Calculated properties

When TiWAl4 (space group Amm2) is calculated with DFT (r2SCAN), the atomic volume is 15.3 Å3/atom.
We ran DFT-PBEsol on FeSe (space group P63/mmc) (+0.75% uniaxial strain along [1-100]) and found that its atomic volume is 14.8 Å3/atom. Measurements on unstrained FeSe (P63/mmc) find a volume of 17.06 Å³/atom (diffraction).
When MnFeGaAs (space group P21) ((010) plane strained biaxially by +2.25%) is calculated with DFT-PBEsol, the atomic volume is 12.9 Å3/atom.
When AgCu2Ga (space group P4/mmm) (+3% biaxial strain in the (001) plane) is calculated with DFT (r2SCAN), the atomic volume is 13.8 Å3/atom.
We ran PET-OMat-S (machine-learned potential) on copper thiogallate (CuGaS2) (space group P3m1) and found that its atomic volume is 19.4 Å3/atom. Experiment gives CuGaS2 (I-42d) a volume of 18.72 Å³/atom (diffraction).
We ran DFT-PBEsol on MnFePt6 (space group P4/mmm) and found that its atomic volume is 14.4 Å3/atom.
We ran DFT-PBEsol on Ru3Co (space group Imm2) and found that its atomic volume is 12.6 Å3/atom.
When TiNbN2 (space group P4/mmm) (uniaxially strained by -0.8% along [001]) is calculated with DFT-PBE, the atomic volume is 10.3 Å3/atom.
When SbGaSeTe2 (space group R3m) is calculated with r2SCAN+D4, the atomic volume is 28.3 Å3/atom.
When Ga5AlNAs5 (space group Pm) is calculated with DFT-PBE, the atomic volume is 21.2 Å3/atom.
We ran MACE-MPA-0 (machine-learned potential) on Zr2NbCN2 (space group Cm) (Cm site ordering, fraction of unlike pairs = 67%) and found that its atomic volume is 12.9 Å3/atom.
When Ru4GeSi3 (space group R3) ((11-20) plane strained biaxially by +1.5%) is calculated with PET-OMat-S (machine-learned potential), the atomic volume is 13.9 Å3/atom.
We ran DFT-PBE on CsAu2Cl3 (space group Cmcm) and found that its atomic volume is 33.0 Å3/atom.
We ran PBE+U on LuEu4Mo2B7 (space group Cmmm) and found that its atomic volume is 18.0 Å3/atom.
When HfTi3Si3Ge (space group Pm) ((010) plane strained biaxially by -0.8%) is calculated with PET-OMAD-S (machine-learned potential), the atomic volume is 15.2 Å3/atom.
When ZrSSe (space group P63mc) (at p = 1 GPa) is calculated with r2SCAN+D3(BJ), the atomic volume is 23.4 Å3/atom.
When RuCoSi2 (space group P4/mmm) is calculated with SevenNet-l3i5 (machine-learned potential), the atomic volume is 12.1 Å3/atom.
When SnGeSi6 (space group P-42m) is calculated with DFT (r2SCAN), the atomic volume is 22.1 Å3/atom.
We ran DFT-PBE on CrMoN2 (space group P3m1) (P3m1 order with 12% unlike pairs) (remark: doubtful) and found that its atomic volume is 9.2 Å3/atom.
We ran MACE-MPA-0+D3(BJ) (machine-learned potential) on ZrTeO4 (space group Cmmm) and found that its atomic volume is 13.7 Å3/atom.
When Ba3HfTi2O9 (space group P4mm) (-2% uniaxial strain along [001]) is calculated with MACE-MPA-0 (machine-learned potential), the atomic volume is 13.6 Å3/atom.
We ran rVV10 on SnGeO4 (space group P-3m1) ((0001) plane strained biaxially by +1%) and found that its atomic volume is 12.7 Å3/atom.
We ran vdW-DF-cx on Ag3Cu3Bi2 (space group Pmm2) ((001) plane strained biaxially by +1.5%) and found that its atomic volume is 18.3 Å3/atom.
We ran DFT (r2SCAN) on sodium magnesium trifluoride (NaMgF3) (space group Pnma) and found that its atomic volume is 11.1 Å3/atom. In experiments on NaMgF3 (Pnma), the volume is 11.16 Å³/atom (100 K, diffraction).